formula, space group, system, method, remark, result, measured
Na2MgF4, Pbam, -, HSE, -, calculated E_g^dir 8.92 eV, -
Ba2Ni9B6, R-3c, -, r²SCAN, -, average volume per atom 12.1 Å^3/atom, volume = 12.41 Å³/atom (diffraction)
LiBiSiO5, Cc, -, "r²SCAN, at 0 K, by one route", -, spontaneous polarization 8.3 μC/cm², -
Cs2HfF6, P-3m1, -, r²SCAN, -, low-frequency dielectric constant 7.3, -
Rb2LiAlF6, R-3m, -, r²SCAN, -, net magnetic moment μ 0.00 μB per atom, -
ZrIBr, P-6m2, -, r²SCAN+rVV10, -, elastic shear modulus 18.9 GPa; Young's modulus (Y) 47.5 GPa, -
Ba3SnSe4I2, Cmc21, temperature: 300, "Boltzmann equation in PET-MAD, on a structure that the potential relaxed and DFT didn't", -, "MLIP-BTE ⟨κ_lat⟩ at 300 K 0.49 W/m·K; lattice contribution to the thermal conductivity at 300 K, maximum over all directions (Boltzmann transport, machine-learnt potential) 0.58 W/m·K; lowest principal lattice thermal conductivity (LTC) at 300 K from a phonon BTE calculation with a machine learning potential (MLP) 0.42 W/m·K; κ_L anisotropy (max/min) at 300 K from the phonon BTE with an ML potential 1.37; κ_L,avg (300 K, isotopically pure, BTE, MLIP) 0.50 W/m·K; phonon ⟨Γ/ω⟩ at 300 K (MLIP, BTE) 3.9 %", -
defect chalcopyrite CdIn2Te4, -, -, an optimally tuned hybrid (PBE-based), -, optimally tuned α_SR 30.2 %; mean-square spread of the Wannier orbital chosen for optimal tuning 3.56 Å², -
K3Nb(O2)4, I-42m, -, r²SCAN+rVV10, -, E_f -1.58 eV per atom, -
AcSnO2Br, I4mm, -, r²SCAN, -, calculated E_gap 2.52 eV, -
Na2Al2O(BO3)2, P-31c, -, r²SCAN+rVV10, without LO-TO splitting, highest-frequency Γ mode without LO–TO splitting 1288 1/cm, -
InCl, Cmcm, -, "a calculation of masses (PBEsol's bands fitted to HSE06's, without spin-orbit coupling)", -, electron density-of-states effective mass (HSE06) 0.48 m_e; minimum eigenvalue of the electron effective mass tensor at the HSE06 level 0.18 m_e; smallest HSE06-calculated vertical energy difference between the electron band and the next band near the CB edge 1.34 eV; assured electron density-of-states effective mass (HSE06) 0.45 m_e; HSE06 limited electron DOS mass 0.45 m_e, -
Rb3TaO4, Pnma, -, r²SCAN+rVV10, -, low-frequency dielectric constant 6.2, -
Li3Lu3AlSi2, P-62m, -, r²SCAN, -, E_f -0.51 eV per atom, -
ScSbO4, I41md, -, r²SCAN, -, net magnetic moment μ 0.00 μB per atom, -
LaBe, P63/mmc, -, isotropic Eliashberg theory in PBEsol, -, superconducting critical temperature T_c from the isotropic Eliashberg equations 0.2 K, -